Calculated properties

| Compound | Symmetry | System | Functional | Remark | Result | observed |
|---|---|---|---|---|---|---|
| Al5CuTa2 | P4/mmm | fixed Mo2CuAl5 cell | LDA | - | electronic DOS in a window of about ±0.2 eV centered on the Fermi energy 0.539 states/eV per atom | - |
| BaGa2Ge2 | I4/mmm | on the lattice of BaSn2Ge2 | r2SCAN | - | electronic DOS in a window of about ±0.2 eV centered on the Fermi energy 0.597 states/eV per atom; intraband plasma frequency ωp (isotropic average) 4.855 eV; unscreened plasma energy in the basal plane 5.597 eV; Drude plasma energy ħω_p along the c axis 2.840 eV; directionally averaged resistivity–mean free path product 14.92 10⁻¹⁶ Ω m²; resistivity–mean free path product in the basal plane 12.16 10⁻¹⁶ Ω m² | - |
| BiNi6V | P4/mmm | under biaxial strain of -1% in the (001) plane | r2SCAN | doubtful: the average over energy may be far from the value at the Fermi level itself, and can even change the other way | electronic DOS in a window of about ±0.2 eV centered on the Fermi energy 0.738 states/eV per atom | - |
| Ag5Cu3 | P4/mmm | -1.5% uniaxial strain parallel to [110] | PBEsol | - | electronic DOS in a window of about ±0.2 eV centered on the Fermi energy 0.271 states/eV per atom; E(ε) − E(0) 0.807 meV/atom; σ (uniaxial, tension positive) -1.239 GPa | - |
| PtS3Se3Ti2 | P3m1 | - | PBEsol | - | electronic DOS in a window of about ±0.2 eV centered on the Fermi energy 0.220 states/eV per atom | - |
| ordered W0.5Mo0.5O2 | Cmmm | -2.25% uniaxial strain parallel to [001] | PBEsol | - | electronic DOS in a window of about ±0.2 eV centered on the Fermi energy 0.256 states/eV per atom; intraband plasma frequency ωp (isotropic average) 4.061 eV; directionally averaged resistivity–mean free path product 16.80 10⁻¹⁶ Ω m²; σ (uniaxial, tension positive) -10.46 GPa | - |
| AgAu2Ga2Lu | P-3m1 | - | r2SCAN+D3(BJ)+SOC | - | electronic DOS in a window of about ±0.2 eV centered on the Fermi energy 0.373 states/eV per atom | - |
| InSb | R-3m | - | r2SCAN | - | electronic DOS in a window of about ±0.2 eV centered on the Fermi energy 0.608 states/eV per atom; average Fermi velocity 9.759 10⁵ m/s | - |
| CdSSnTe | Pmm2 | - | PBEsol+D3(BJ) | - | electronic DOS in a window of about ±0.2 eV centered on the Fermi energy 0.086 states/eV per atom | - |
| GaPdRhZn | F-43m | - | HSE06 | - | electronic DOS in a window of about ±0.2 eV centered on the Fermi energy 0.338 states/eV per atom; average Fermi velocity 6.458 10⁵ m/s | - |
| AlMn2Mo | Fm-3m | (001) in-plane biaxial strain of -4.5%, no out-of-plane cell relaxation | LDA (VWN) | - | electronic DOS in a window of about ±0.2 eV centered on the Fermi energy 0.900 states/eV per atom; average Fermi velocity 2.223 10⁵ m/s; electron spin polarization in an energy window around EF -61.91 %; maximum site-projected spin moment 0.604 μB | - |
| Mo3N2Zr | Amm2 | - | r2SCAN | - | electronic DOS in a window of about ±0.2 eV centered on the Fermi energy 0.591 states/eV per atom | - |
| C15 NaPt2 | Fd-3m | - | HISS | doubtful | electronic DOS in a window of about ±0.2 eV centered on the Fermi energy 0.255 states/eV per atom | - |
| TiAg2In | F-43m | on the lattice of ZrAg2In | rMS-RPBEl | - | electronic DOS in a window of about ±0.2 eV centered on the Fermi energy 0.656 states/eV per atom; average Fermi velocity 3.042 10⁵ m/s | - |
| CaFe2As2 | P-3m1 | - | PBEsol | not the ground state | electronic DOS in a window of about ±0.2 eV centered on the Fermi energy 1.092 states/eV per atom; electron spin polarization in an energy window around EF -52.72 %; maximum site-projected spin moment 1.519 μB | CaFe2As2 (orthorhombic low-temperature phase, Fmmm): ordered moment = 0.8 μB (single crystal, for Fe, neutron diffraction) |
| Zr3STe5 | P3m1 | - | HSE06 | - | electronic DOS in a window of about ±0.2 eV centered on the Fermi energy 0.136 states/eV per atom | - |
| W4Ag | I4/mmm | - | BEEF-vdW | - | electronic DOS in a window of about ±0.2 eV centered on the Fermi energy 0.937 states/eV per atom | - |
| NPSc2 | P4/mmm | at 3 gigapascals | rVV10 | - | electronic DOS in a window of about ±0.2 eV centered on the Fermi energy 0.076 states/eV per atom | - |
| Ir2RuW | Cmcm | - | optB88-vdW | - | electronic DOS in a window of about ±0.2 eV centered on the Fermi energy 0.420 states/eV per atom | - |
| LaYGaSn | Amm2 | - | TM | - | electronic DOS in a window of about ±0.2 eV centered on the Fermi energy 0.811 states/eV per atom; average Fermi velocity 2.733 10⁵ m/s | - |
| Ta3Co2In3 | P-62m | - | PBEsol | - | electronic DOS in a window of about ±0.2 eV centered on the Fermi energy 0.543 states/eV per atom; electron spin polarization in an energy window around EF -16.49 %; G_VRH 76.05 GPa; Young's modulus (Voigt–Reuss–Hill average) 198.4 GPa; elastic modulus C11 262.2 GPa; elastic modulus C12 113.0 GPa | - |
| ordered Zr0.5Ti0.5Se2 | P2/m | under biaxial strain of -1.5% in the (100) plane | r2SCAN+D3(BJ) | - | electronic DOS in a window of about ±0.2 eV centered on the Fermi energy 0.119 states/eV per atom; E(ε) − E(0) 4.778 meV/atom; average in-plane stress (tensile positive) -2.133 GPa | - |
| IrMgTiZn | F-43m | - | r2SCAN | - | electronic DOS in a window of about ±0.2 eV centered on the Fermi energy 0.708 states/eV per atom; average Fermi velocity 3.442 10⁵ m/s; intraband plasma frequency ωp (isotropic average) 4.051 eV; directionally averaged resistivity–mean free path product 11.16 10⁻¹⁶ Ω m² | - |
| Zr3Mg | Pmmm | on the lattice of Zr3Zn | r2SCAN | - | electronic DOS in a window of about ±0.2 eV centered on the Fermi energy 0.913 states/eV per atom; intraband plasma frequency ωp (isotropic average) 4.120 eV; directionally averaged resistivity–mean free path product 12.45 10⁻¹⁶ Ω m² | - |